PBE0@PBE predicts that a free-standing 2D crystal of ordered In0.5Al0.5Se0.5Te0.5 (P3m1, #156) (1L) has a theoretical direct band gap of 3.479 eV.
HSE06 gives pyrite-type ZnSe2(110) surface (9.0 Å slab) a theoretical direct band gap of 1.885 eV.
B3LYP gives LiCuS(11-20) surface (P63/mmc, #194) (5.8 Å slab) a theoretical direct band gap of 3.965 eV.
PBE predicts that the (010) surface of NaAlO2 (Pna21) (10.6 Å film) has a theoretical direct band gap of 3.079 eV.
HSE06@PBE gives zinc-blende GaP(110) surface (F-43m, #216) (9.6 Å slab) a theoretical direct band gap of 2.393 eV. Measurements on bulk GaP (F-43m) find a smallest direct gap of 2.78 eV (E0 end point of the alloy series).
LDA predicts that a sheet of Bi2PCl2I (Pmn21) (1 layer) has a theoretical direct band gap of 1.201 eV.
LDA predicts that ordered Cd0.5Zn0.5Se(11-20) surface (P3m1, #156) (6.2 Å slab) has a theoretical direct band gap of 1.877 eV. When bulk Cd0.5Zn0.5Se (alloy, F-43m) is measured, the band gap is 2.1 eV (experimental value quoted from Adachi's 2009 compilation).
PBEsol predicts that ordered Cd0.5Zn0.5O(100) surface (Pmn21, #31) (6.8 Å slab) has a theoretical direct band gap of 0.914 eV.
r2SCAN predicts that CdHg2SeTe2(11-20) surface (P3m1, #156) (9.2 Å slab) has a theoretical direct band gap of 1.166 eV.
LDA gives a free-standing 2D crystal of MoSTe (R3m, #160) (1L) a theoretical direct band gap of 1.579 eV.
HSE06 gives In3NP2(11-20) surface (P3m1, #156) (5.9 Å slab) a theoretical direct band gap of 1.588 eV.
LDA predicts that LiCaGaAs2(11-20) surface (P3m1, #156) (4.2 Å slab) has a theoretical direct band gap of 1.308 eV.
LDA predicts that the (010) surface of CsHClF (Ima2) (10.3 Å film) has a theoretical direct band gap of 4.667 eV.
HSE06 predicts that ordered CuIn0.5Al0.5O2 (P-3m1, #164) has a theoretical direct band gap of 3.393 eV.
r2SCAN predicts that the (11-20) surface of HgZnSSe (P3m1) (6.1 Å film) has a theoretical direct band gap of 1.992 eV.
HSE06@PBE predicts that Ta2O5(010) surface (Pmmn, #59) (19.7 Å slab) has a theoretical direct band gap of 3.911 eV. When bulk Ta2O5 (Amm2) is measured, the band gap is 4.0 eV (powder, diffuse reflectance).
PBE+D2 predicts that a free-standing 2D crystal of Sc2Te3 (R-3m, #166) (2-layer slab) has a theoretical direct band gap of 0.964 eV.
HSE06@PBE predicts that BaZnPF (P4/nmm) has a theoretical direct band gap of 1.175 eV.
HSE06@PBE predicts that a free-standing 2D crystal of BN (Fmm2, #42) (2-layer slab) has a theoretical direct band gap of 5.758 eV. Experiment gives BN (hexagonal (layered), P63/mmc) a smallest direct gap of 6.42 eV (film, 300 K, photocurrent excitation spectroscopy).
PBEsol predicts that InGaMgO4(11-20) surface (R3m, #160) (6.7 Å slab) has a theoretical direct band gap of 1.845 eV.
r²SCAN+rVV10 gives ThOSe(100) surface (P4/nmm, #129) (6.0 Å slab) a theoretical direct band gap of 2.360 eV. Measurements on bulk ThOSe (P4/nmm) find a band gap of 1.65 eV (single crystal, single-crystal optical absorption).
HSE06@PBE predicts that WSTe (R3m, #160) has a theoretical direct band gap of 1.998 eV.
PBEsol gives B4 MgSe(11-20) surface (10.5 Å slab) a theoretical direct band gap of 2.765 eV. As measured, bulk MgSe (zincblende, F-43m) has a band gap of 4.0 eV.
HSE06@PBE predicts that a (110) slab of orthorhombic tridymite (SiO2) (C2221, #20) (8.8 Å slab) has a theoretical direct band gap of 4.574 eV. In experiments on bulk SiO2 (P42/mnm), the optical gap is 8.75 eV (single crystal, 290 K, optical absorption threshold).
r²SCAN+D3(BJ) gives a free-standing 2D crystal of SnSSe (P2/m, #10) (2-layer slab) a theoretical direct band gap of 1.266 eV.
GLLB-SC predicts that a free-standing 2D crystal of ordered GaSe0.5S0.5 (R3m, #160) (1L) has a theoretical direct band gap of 3.668 eV.
HSE06 predicts that NaLuO2(001) surface (I41/amd, #141) (5.0 Å slab) has a theoretical direct band gap of 4.087 eV.
PBE0@PBE gives the (11-20) surface of MgZnSe2 (P3m1) (8.3 Å film) a theoretical direct band gap of 3.988 eV.
PBEsol gives a (100) film of SrCdGeTe4 (about 13 Å thick (on the ordered crystal's own axes)) a theoretical direct band gap of 0.578 eV.
PBE predicts that the (110) surface of zinc-blende SiGe (F-43m) (5.9 Å film, hydrogen-capped) has a theoretical direct band gap of 1.547 eV.
LDA gives cubic BAs(110) surface (15.3 Å slab) a theoretical direct band gap of 1.424 eV. In experiments on bulk BAs (zinc blende, F-43m), the smallest direct gap is 4.12 eV (300 K, spectroscopic ellipsometry).
HSE06@PBE gives a thin film exposing the (010) face of ordered In0.5Al0.5N (≈12-Å-thick layer, indices in the ordered crystal's lattice basis) a theoretical direct band gap of 2.225 eV.